We ran PET-MAD, Reuss's bound at 300 K, on a structure that the potential relaxed and DFT didn't on α-Ti (P63/mmc) and found that its bulk modulus is 98 GPa. Measurements on it find a bulk modulus of 114 GPa (hcp alpha phase, compression experiment).
When rock-salt MgS (Fm-3m) is calculated with vdW-DF2, the bulk modulus is 68 GPa. In the lab, it shows a bulk modulus of 78.9 GPa.
When 2H-SnS2 (P-3m1) is calculated with r2SCAN+rVV10, Reuss's bound, as under hydrostatic pressure, the bulk modulus is 25 GPa. As measured, it has a bulk modulus of 27.9 GPa.
We ran LAK on NaSi3BO8 (P-1) and found that its bulk modulus is 83 GPa. In the lab, NaSi3BO8 (P-1) shows a bulk modulus of 69.8 GPa (triclinic feldspar, B ordered in T1o, single crystal, 300 K, high-pressure single-crystal X-ray diffraction).
When Mn3Al2Si3O12 (Ia-3d) is calculated with HSEsol, the bulk modulus is 185 GPa. Measurements on it find a bulk modulus of 174.2 GPa (spessartine).
We ran r2SCAN meta-GGA on MnP-type NiSi (Pnma) and found that its bulk modulus is 183 GPa. In the lab, it shows a bulk modulus of 165 GPa (powder, 300 K, synchrotron X-ray diffraction in a diamond anvil cell).
When cubic RbBH4 (F-43m) is calculated with r2SCANh, the bulk modulus is 14 GPa. In the lab, RbBH4 (Fm-3m) shows a bulk modulus of 14.5 GPa.
When C15 ZrCr2 is calculated with BEEF-vdW, the bulk modulus is 179 GPa. In experiments on ZrCr2 (Fd-3m), the bulk modulus is 162 GPa (C15).